DFT-HSE06 gives Ra2LaBiO6 (R-3, No. 148) a calculated band gap of 3.61 eV.
DFT-PBE predicts that TbNiPtGe (P21/c) (no spin) has a modulus of rigidity of 47 GPa and a Young modulus of 126 GPa.
DFT-r2SCAN predicts that KAlGe (P4/nmm, No. 129) has a ΔEf of -0.28 eV per atom.
DFT-HSE06 predicts that RbAg3S2 (C2/m) has a calculated band gap of 1.15 eV.
r2SCAN+U predicts that iron(III) oxychloride (Cm, No. 8) has a mass density of 3.48 g/cm^3 and an energy above the convex hull of competing phases of 28 meV atom⁻¹. In experiments on FeOCl (Pmmn), the density is 3.606 g/cm³ (single crystal, X-ray density).
r2SCAN+rVV10 gives TlHg3SbTe5 (R-3m, No. 166) an average volume per atom of 34.5 Å³/atom.
r2SCAN+rVV10 gives Re(PO4)F (P-1, No. 2) a magnetic moment of 0.00 μB per atom.
DFT-r2SCAN gives Fe2NiIr (P4/mmm, No. 123) (remark: the magnetic order is undecided) a magnetic moment of 1.96 μB per atom.
DFT-r2SCAN gives zinc-blende CdS (F-43m) an average volume per atom of 25.4 Å³/atom. Experimentally, CdS (F-43m) has a volume of 24.81 Å³/atom (diffraction).
DFT-r2SCAN gives Sc3Pd2CuAl3 (P-62m) a ΔEf of -0.76 eV per atom.
r2SCAN+rVV10 predicts that VOsSb (F-43m) has a modulus of rigidity of 60 GPa and a Young modulus of 163 GPa.
r2SCAN+U gives orthorhombic lanthanum iron oxide a max. atomic moment of 3.93 Bohr magnetons, a magnetic polarization J of 0.00 T and a FM stabilisation energy against the most favourable competing order of -239 meV per magnetic atom. Measurements on it find an ordered moment of 4.6 μB (for Fe) and a saturation magnetisation of 0.008294 T (weak ferromagnetism of canted antiferromagnet).
DFT-PBE predicts that Zr2O3S (P4/nmm, No. 129) has a magnetic moment of 0.00 μB per atom.
r2SCAN+U predicts that CeIr4Os3O12 (P-1, No. 2) has a ΔEf of -0.95 eV per atom.
r2SCAN with spin-orbit coupling in second variation predicts that RbMnBr3 (Cmcm) has a r2SCAN orbital moment on the atom with the largest magnetic moment of 0.008 Bohr magnetons.
DFT-HSE06 gives TlInBr2 (Amm2, No. 38) a calculated Eg^dir of 2.13 eV.
DFT-r2SCAN gives Mn2Ni2GeAs (P-4m2, No. 115) an average volume per atom of 14.5 Å³/atom.
DFT-HSE06 predicts that NaZnP (F-43m, No. 216) has a calculated band gap of 1.42 eV.
DFT-HSE06 predicts that RbPaSe3 (Pm-3m, No. 221) has a calculated Eg^dir of 1.60 eV and a calculated Eg (with SOC) of 1.27 eV.
r2SCANh gives Mg3Cd3(BO3)4 (R3, No. 146) a ΔEf of -2.37 eV per atom.
DFT-r2SCAN predicts that Zr6RhPd2 (I4/mcm, No. 140) has a ΔEf of -0.51 eV per atom.
r2SCAN+U+rVV10 gives NaCrPO4 (C2/c, No. 15) an energy above the convex hull of competing phases of 38 meV atom⁻¹.
r2SCAN+rVV10 gives RbCdAs (Pnma) a mass density of 5.63 g/cm^3, an energy above the convex hull of competing phases of 41 meV atom⁻¹ and a crystal binding energy relative to isolated atoms of 2.24 eV per atom.
r2SCAN+rVV10 gives Rb3MoI3Br3 (R3c) a calculated band gap of 2.51 eV.
DD-RSH-CAM with spin-orbit coupling predicts that KYSiS4 (P2_1, No. 4) has a calculated lowest direct band-to-band transition energy minus band gap in DD-RSH-CAM of 0.06 eV.
evGW0 from r2SCAN gives Ba3Si2B6O16 (P-1) a smallest direct gap from eigenvalue self-consistent GW0 of 9.11 eV.
DFT-HSE06 gives copper monoiodide (Pmm2, No. 25) a calculated Eg^dir of 1.09 eV. Experimentally, CuI (γ, F-43m) has a band gap of 3.1 eV (direct).
r2SCAN+U predicts that MnV4O5 (C2/m, No. 12) has a mass density of 5.50 g/cm^3 and an energy above the convex hull of competing phases of 49 meV atom⁻¹.
r2SCAN+rVV10 predicts that BaSrHf2Te6 (P2_1/m, No. 11) has a ΔEf of -1.39 eV per atom.
DFT-HSE06 predicts that CsRb3S2 (Pmc21) has a calculated band gap of 3.19 eV.
DFT-r2SCAN predicts that Gd3CuO6 (P-1, No. 2) (remark: the magnetic order is undecided) has a magnetic moment of 0.00 μB per atom.
DFT-r2SCAN predicts that LaRu2Si2N (I4/mmm, No. 139) has a calculated band gap of 0.00 eV.